DFT results

We ran r²SCAN on AlGa3P2Sb2 (#8) and found that its harmonic mean of the directional hole effective masses is 0.181 m_e.

We ran GGA-PBEsol on TiW2VC2 (Pm) and found that its DOS near E_F (about ±0.4 eV) is 0.440 states/eV per atom.

We ran GGA-PBE on intermetallic V3Mn3Pb2 (#187) and found that its total magnetic moment per atom is 0.3 μB per atom.

When Co2FeMnNi2Pt2 (#47) (1 + 1 superlattice) is calculated with GGA-PBE, the total magnetic moment per atom is 1.4 μB per atom.

When Mn2Ni2SSeTe2 (#156) (1 + 1 superlattice) is calculated with AM05, the total magnetic moment per atom is 0.8 μB per atom.

We ran PBE+D3(BJ) on 1T-TiSeS (P3m1) (1 + 1 superlattice) and found that its average volume per atom is 19 Å^3/atom.

We ran GGA-PBE on intermetallic W3Re (#131) and found that its formation energy is 0.1 eV atom⁻¹.

We ran GGA-PBEsol on MoWGe2Si2 (P4mm) (1 + 1 superlattice) and found that its DOS near E_F (about ±0.4 eV) is 0.180 states/eV per atom.

When a sheet of MoSeTe (two layers, turned 180°, Te over Mo) is calculated with HSE06@PBE, the theoretical min. direct gap is 1.424 eV.

We ran GGA-PBEsol on MnFeCo2Ni2 (P4mm) (1 + 1 superlattice) (remark: doubtful) and found that its total magnetic moment per atom is 0.9 μB per atom.

When rhombohedral BiAlO3 (R3c) is calculated with MACE-MPA-0 (machine-learned potential), the average volume per atom is 12 Å^3/atom.

We ran GGA-PBEsol on K2PtSeS (Pmmm) (1 + 1 superlattice) and found that its harmonic mean of the directional hole effective masses is 1.318 m_e.

When a two-dimensional crystal of ordered In0.5Ga0.5Se (two layers, parallel, Se over Se) is calculated with HSE (remark: doubtful), the IP is 6.3 eV.

We ran HSE on a two-dimensional crystal of BiSbSeTe2 (two layers, parallel, Te over Sb) and found that its theoretical energy gap is 0.8 eV.

When a sheet of TaS2 is calculated with LDA (VWN), the DOS near E_F (about ±0.2 eV) is 0.753 states/eV per atom.

When Janus SSeSn is calculated with GW (G0W0 from PBE), the theoretical energy gap is 1.3 eV. In the lab, SSeSn (alloy, P-3m1) shows a band gap of 1.59 eV (nanostructure, diffuse reflectance).

We ran SevenNet-l3i5+D3(BJ) (machine-learned potential) on scandium gallium indium oxide (ScGaIn2O6) (#187) (1 + 1 superlattice) and found that its polycrystalline shear modulus in the Voigt-Reuss-Hill approximation is 62.15 GPa, its E_Hill is 164.8 GPa, its frequency of the highest optical mode at Γ in the computed cell is 626.4 cm-1, its Poisson's ratio from the Hill-averaged bulk and shear moduli is 0.326, its polycrystalline longitudinal elastic wave velocity v_l is 6.388 km/s and its transverse elastic wave velocity in the polycrystal is 3.247 km/s.

When gallium aluminum indium antimonide (Ga2AlInSb4) (#25) (1 + 1 superlattice) is calculated with GGA-PBEsol (remark: doubtful: it includes the strain energy of another functional's geometry), the formation energy is -0.1 eV atom⁻¹.

When a two-dimensional crystal of hafnium diselenide (HfSe2) (two layers, turned 180°, Se over Se) is calculated with HSE06+D3(BJ)-ATM, the electron affinity (EA) is 5.0 eV.

When A15 GaNb3 is calculated with GGA-PBE, the formation energy is -0.2 eV atom⁻¹.

When tantalum diphosphide (TaP2) (#139) is calculated with GGA-PBE, the DOS near E_F (about ±0.4 eV) is 0.389 states/eV per atom.

We ran LDA (VWN) on molybdenum vanadium selenide (MoVSe4) (#187) and found that its highest spin magnetic moment among all atomic sites is 0.447 μ_B.

When a two-dimensional crystal of MoSTe (two layers, turned 180°, S over Te) is calculated with HSEsol (remark: doubtful), the electron affinity (EA) is 3.3 eV.

We ran GGA-PBE on ordered Si0.5Ge0.5C3 (#115) (1 + 1 superlattice) and found that its θ_D from elastic constants is 1212 K.